DFT results

Crystal	Space group	System	Method	Remark	Result	experimental value
ZnIn2Se4	I-4	-2% biaxial strain in the (001) plane	DFT (PBEsol)	-	V/N 25.9 Å³/atom	unstrained ZnIn2Se4 (I-4): volume 26.60 Å³/atom (diffraction)
Ta2NiS5	-	2D sheet	r2SCAN meta-GGA	doubtful: the gap is so narrow that the bands may be crossed or inverted	calculated smallest direct gap 0.027 eV	-
tetragonal LiMgH2	P4/mmm	10 GPa	r2SCAN meta-GGA	-	DOS within ~0.2 eV of EF 0.183 states/eV per atom; average vF 6.887 10⁵ m/s	-
tetragonal BaHg2As2	I4/mmm	under uniaxial strain of +2.4% in the [110] direction	DFT (PBEsol)	-	DOS within ~0.2 eV of EF 0.392 states/eV per atom; ΔE vs. the undeformed cell 1.413 meV per atom; axial stress under uniaxial loading (tensile positive) 0.816 GPa	-
orthorhombic Ca2NbSnO6	Pmm2	-	DFT (PBEsol)	-	ΔHf -2.52 eV per atom	-
monoclinic Ho2Mn4Tl5	P21/m	-	DFT (PBE)	-	V/N 22.5 Å³/atom	-
trigonal ordered Ga0.75Al0.25As	P3m1	under uniaxial strain of +1.5% in the [0001] direction	DFT (PBE)	-	calculated smallest direct gap 0.307 eV	Ga0.75Al0.25As (alloy, F-43m): band gap 1.81 eV (film, 300 K, direct, reflectivity)
monoclinic TiNbMo2	C2/m	+4.5% shear deformation between [001] and [010]	PET-OMat-S (machine-learned potential)	-	frequency of the lowest Γ-point optical mode (negative values denote imaginary frequencies) 150.7 1/cm	-
monoclinic NiWO4	P2/c	-1.5% equibiaxial strain in (001)	r2SCAN meta-GGA	-	net spin moment 0.33 μB/atom	-
rhombohedral InAlO3	R3c	under uniaxial strain of +2% in the [1-100] direction	DFT (PBEsol)	-	unit cell dimension a 5.221 angstrom; c lattice constant 13.32 angstrom; density 6.099 g/cm^3; mean nearest-neighbour distance 1.940 angstrom; shortest center-to-vertex distance in the Al coordination polyhedron 1.888 angstrom; longest Al–X distance (X = first-shell neighbor) 2.022 angstrom	-
InGaN2	P-4m2	-	PBE+D4	-	frequency of the lowest Γ-point optical mode (negative values denote imaginary frequencies) 144.0 1/cm	-
monoclinic HfZr5N6	C2/m	+1.5% equibiaxial strain in (010)	DFT (PBEsol)	-	V/N 12.0 Å³/atom	-
rock-salt NaH	-	+0.5% equibiaxial strain in (001)	SCAN	-	ΔE vs. the undeformed cell 0.051 meV per atom; average in-plane normal stress (+ tensile, − compressive) 0.277 GPa	-
tetragonal PbSnSeTe	P4/mmm	under uniaxial strain of +1.5% in the [100] direction	AM05	-	ΔE vs. the undeformed cell 1.077 meV per atom; axial stress under uniaxial loading (tensile positive) 0.783 GPa	-
trigonal AuCuIn2	P-3m1	-	DFT (PBE)	-	density 9.544 g/cm^3; mean nearest-neighbour distance 2.707 angstrom; unit cell dimension a 4.311 angstrom; c lattice constant 5.299 angstrom; avg. NN distance at the In site (6 neighbors) 2.821 angstrom	-
rhombohedral Co2Ni2Ru	R-3m	-	PET-OMat-S (machine-learned potential)	not the ground state	frequency of the lowest Γ-point optical mode (negative values denote imaginary frequencies) 88.06 1/cm	-